Na3VB6O13 (space group P2_12_12_1, #19)
functional: SCAN
length of lattice vector a: 7.625 Å
b-axis lattice constant: 10.144 Å
unit-cell edge length c: 12.375 Å
measured: a = 7.736, b = 10.188, c = 12.57 Å (273 K, diffraction, on the paper's own axes)

ZrIr (space group Pm-3m, #221)
functional: MS2
ΔEf: -0.76 eV atom⁻¹

Na6Si3OS8 (space group P21/c)
functional: BLYP
ΔEf: -1.27 eV atom⁻¹

alpha-germanium monosulfide
functional: DFT-PBEsol
ΔEf: -0.31 eV atom⁻¹
measured: formation enthalpy = -69 kJ/mol, or -0.358 eV/atom (orthorhombic)

LaNiO2 (space group P4/mmm)
functional: HSEsol
ΔEf: -2.53 eV atom⁻¹

MgTe2O5 (space group Pbcn)
functional: BLYP
length of lattice vector a: 7.534 Å
b-axis lattice constant: 10.955 Å
unit-cell edge length c: 6.150 Å
measured: a = 7.239, b = 10.658, c = 5.988 Å (295 K, diffraction, on the paper's own axes)

Ru2Si3 (space group Pbcn)
functional: BEEF-vdW
calculated band-gap energy: 0.55 eV
measured: band gap = 1.1 eV (300 K)

rock-salt lanthanum phosphide (space group Fm-3m, #225)
functional: r2SCAN+D4
atomic volume: 27.7 A^3/atom
measured: volume = 27.34 Å³/atom (diffraction)